First-principles data

Experimentally, In0.25Ga0.75As (alloy, F-43m) has a band gap of 1.18 eV (film, strained on GaAs, optical measurement). According to HSE06, monoclinic InGa3As4 [Pm, monoclinic] has a computed widest gap near the Fermi level of 0.798 eV and a computed gap between filled and empty levels of 0.798 eV.
At the GW (G0W0@r²SCAN) level, N incorporated on the O sublattice (site 1 of 8) in rhombohedral MgAl10O16 [R3m, rhombohedral] (substituted fraction x = 1/16) shows a computed widest gap near the Fermi level of 4.086 eV and a computed gap between filled and empty levels of 2.383 eV.
Experiment gives undoped B3Si (Imma) a band gap of 2.0 eV (diffuse reflectance). According to N12, Rh incorporated on the Si sublattice (site 1 of 2) in orthorhombic B3Si [Imma, orthorhombic] (substituted fraction x = 1/8) (remark: doubtful: the moment doesn't fit the electron count, so bands are partly filled on this k-mesh) has a computed widest gap near the Fermi level of 0.318 eV and a computed gap between filled and empty levels of 0.000 eV.
At the HSE06 level, In2Ga2PSb3 [Pmm2] shows a computed widest gap near the Fermi level of 0.278 eV and a computed gap between filled and empty levels of 0.278 eV.
At the HSE06 level, N substituting for O (site 1 of 4) in KLiCd3O4 [Cm] (1 in 12) shows a computed widest gap near the Fermi level of 1.692 eV, a computed gap between filled and empty levels of 1.692 eV, a net spin moment of the cell of 1 μB and a largest spin moment on one atom of 0.763 μB.
At the PBEsol level, neutral Te on the Se site (next to 3 Sb) in a sheet of BiSbTe2Se (20 atoms/cell) shows a computed widest gap near the Fermi level of 0.671 eV and a computed gap between filled and empty levels of 0.671 eV.
According to r²SCAN, a neutral Hg-on-S antisite (next to 4 Zn) in HgZn5S3Se3 [Pm] (24-atom cell) has a computed widest gap near the Fermi level of 1.149 eV and a computed gap between filled and empty levels of 0.000 eV.
At the r²SCAN+D4 level, Bi incorporated on the Cu sublattice in monoclinic Na3Cu2SbO6 [C2/m, monoclinic] (substituted fraction x = 1/6) (remark: not the ground state) shows a computed widest gap near the Fermi level of 0.898 eV and a computed gap between filled and empty levels of 0.000 eV.
According to rMS-RPBEl, Te incorporated on the I sublattice in tetragonal Na4OI2 [I4/mmm, tetragonal] (substituted fraction x = 1/10) has a computed widest gap near the Fermi level of 2.977 eV and a computed gap between filled and empty levels of 0.000 eV.
According to HSE06, neutral interstitial I in monoclinic HgTl2SnI4 [C2/m, monoclinic] (24 atoms/cell) (remark: doubtful) has a computed widest gap near the Fermi level of 1.128 eV.
According to HSE06, Cl substituting for O (site 1 of 3) in La2HfO5 [C2/c] (2.5% Cl) has a computed widest gap near the Fermi level of 3.508 eV, a computed gap between filled and empty levels of 1.256 eV, a net spin moment of the cell of 1 μB and a largest spin moment on one atom of 0.051 μB.
According to r²SCAN, In incorporated on the Si sublattice in tetragonal Sr3SiO5 [P4/ncc, tetragonal] (substituted fraction x = 1/4) has a computed widest gap near the Fermi level of 3.998 eV and a computed gap between filled and empty levels of 0.000 eV.